Calculated properties

Q: What does PET-MAD-S 1.6 (machine-learned potential) give for Hf5CuSn3 in P63/mcm, hexagonal (+2.4% [0001] uniaxial strain)?
A: The volume is 21 Å³/atom.

Task: estimate the PBEsol result for HfZr2N3 in I4/mmm, tetragonal (+0.8% [001] uniaxial strain).
Answer: volume 12 Å³/atom

In experiments on unstrained AlCu (C2/m), the volume is 14.03 Å³/atom (diffraction).
Q: What does PET-MAD-S 1.6 (machine-learned potential) give for AlCu in Pmmn (+2.4% biaxial strain in the (010) plane)?
A: The volume is 13 Å³/atom.

Q: What does PBE give for Co3In6Al3Ge in P63/mmc, hexagonal?
A: The volume is 18 Å³/atom.

Task: estimate the LDA result for ZnSnO2 in P4mm, tetragonal.
Answer: volume 16 Å³/atom

Q: What does PBE give for Ag6InSn in P4/mmm, tetragonal?
A: The volume is 19 Å³/atom.

Q: What does LDA give for BiSb7 in R3m?
A: The volume is 31 Å³/atom.

Q: What does PBEsol give for Al2PSb in P4/mmm, tetragonal?
A: The volume is 20 Å³/atom.

Task: estimate the vdW-DF2 result for BaAlGa in P-6m2.
Answer: volume 32 Å³/atom

Q: What does PBEsol give for PtPdSi2 in Pmc21, orthorhombic (under biaxial strain of +1.2% in the (010) plane)?
A: The volume is 15 Å³/atom.

In experiments on unstrained Ni (Fm-3m), the volume is 10.94 Å³/atom (293 K, diffraction).
Task: estimate the EAM (force field) result for hexagonal close-packed nickel (under biaxial strain of +1.5% in the (0001) plane).
Answer: volume 11 Å³/atom

Q: What does PBEsol give for Hf3ZrN2 in Amm2?
A: The volume is 15 Å³/atom.

Task: estimate the EAM (force field) result for Fe3Pt2Ni3 in Pmmm (-1% biaxial strain in the (010) plane).
Answer: volume 12 Å³/atom

Q: What does PBE give for Cu3Au-type PdAu3?
A: The volume is 17 Å³/atom.

Task: estimate the r2SCAN result for Hf2SiN4 in Fd-3m, cubic (under biaxial strain of +3% in the (111) plane).
Answer: volume 12 Å³/atom

Q: What does PBE+D3(BJ) give for AlB5N6 in Amm2, orthorhombic?
A: The volume is 10 Å³/atom.

Task: estimate the PBE result for Sm5Co2Al4 in Pbam, orthorhombic.
Answer: volume 23 Å³/atom

Experimentally, S (Fddd) has a volume of 25.76 Å³/atom (298 K, diffraction).
Task: estimate the PET-OMat-S (machine-learned potential) result for sulfur in P3221, trigonal.
Answer: volume 35 Å³/atom

Experiment gives TiRh (P4/mmm) a volume of 14.60 Å³/atom (diffraction).
Q: What does MACE-MPA-0 (machine-learned potential) give for B2 TiRh in Pm-3m?
A: The volume is 15 Å³/atom.

Measurements on SnO (P4/nmm) find a volume of 17.48 Å³/atom (diffraction).
Task: estimate the PET-OMat-S+D3(BJ) (machine-learned potential) result for tin monoxide in Pmn21, orthorhombic.
Answer: volume 18 Å³/atom

Task: estimate the SevenNet-l3i5 (machine-learned potential) result for CdMg3O4 in P3m1.
Answer: volume 13 Å³/atom

Task: estimate the SevenNet-0 (machine-learned potential) result for In3Ga2P3As2 in Imm2, orthorhombic (under biaxial strain of -0.75% in the (010) plane).
Answer: volume 25 Å³/atom

Q: What does r2SCAN+D3(BJ) give for yttrium monochloride in P-3m1, trigonal?
A: The volume is 28 Å³/atom.

Task: estimate the PBEsol result for Na2MgGeO4 in C2/m, monoclinic (under biaxial strain of -3% in the (001) plane).
Answer: volume 10 Å³/atom

Task: estimate the MACE-MPA-0 (machine-learned potential) result for CdZn3O4 in Pm, monoclinic (+1% [010] uniaxial strain).
Answer: volume 13 Å³/atom

Task: estimate the revTPSS result for Ni4SiGe3 in Pm, monoclinic.
Answer: volume 12 Å³/atom

Task: estimate the SevenNet-0 (machine-learned potential) result for BaSrZr2O6 in P4/mmm, tetragonal (under biaxial strain of -3% in the (001) plane).
Answer: volume 14 Å³/atom

Experimentally, unstrained YTiGe (P4/nmm) has a volume of 20.85 Å³/atom (diffraction).
Q: What does PBEsol give for YTiGe in P4/nmm, tetragonal (under biaxial strain of +1.2% in the (001) plane)?
A: The volume is 21 Å³/atom.

In experiments on HgF (I4/mmm), the volume is 18.25 Å³/atom (diffraction).
Q: What does r2SCAN+D3(BJ) give for mercurous fluoride in F-43m, cubic?
A: The volume is 21 Å³/atom.

Task: estimate the PBEsol result for GaAlSb2 in R3m.
Answer: volume 29 Å³/atom

Q: What does PET-OMat-S (machine-learned potential) give for Ga8P5As3 in Pm, monoclinic?
A: The volume is 22 Å³/atom.

Q: What does MACE-MPA-0 (machine-learned potential) give for Pb3HfZrNbO9 in P3m1, trigonal?
A: The volume is 15 Å³/atom.